* C14 Laves phase TiFe2 (space group P63/mmc): LDA cell length a 4.587 Å, unit cell dimension c 7.553 Å [experiment: a = 4.77, c = 7.75 Å (C14)]
* Pr2O3 (space group P-3m1): r²SCAN formation energy -3.8 eV/atom [experiment: formation enthalpy -1810 kJ/mol (powder, 298 K, solution calorimetry)]
* Al4As3P (space group P-43m): PET-OMat-S (machine-learned potential) average volume per atom 23 A^3/atom
* InAlO3 (space group P63/mmc), (10-10)-oriented surface, 11.3 Å slab: GGA-PBEsol E_surf 1.1 J/m^2
* ZrSe3 (space group P21/m), free-standing 2D crystal, 1-layer: PBE+D3(BJ) average distance from each atom to its closest neighbor 2.558 Å, vertical height h between the lowest and highest atoms 6.204 Å, cell length a 3.730 Å, cell length b 5.386 Å
* Ca2ZnN2 (space group I4/mmm), neutral Zn-on-Ca antisite, 25-atom cell, from the pure elements: GGA-PBE (remark: doubtful: it includes the strain energy of another functional's geometry) E_f 2.8 eV
* InGaAl2O6 (space group Cm), Si replacing Al (site 2 of 2), site fraction 1/6: GGA-PBEsol cell length a 12.64 Å, cell length b 3.071 Å, unit cell dimension c 5.852 Å, average distance from the impurity site to the 4 nearest atoms 1.661 Å, relative variation of the volume per atom 1.605 %
* 1T-HfSe2 (space group P-3m1), sheet, 1 layer: rVV10 cleavage energy 0.4 J/m^2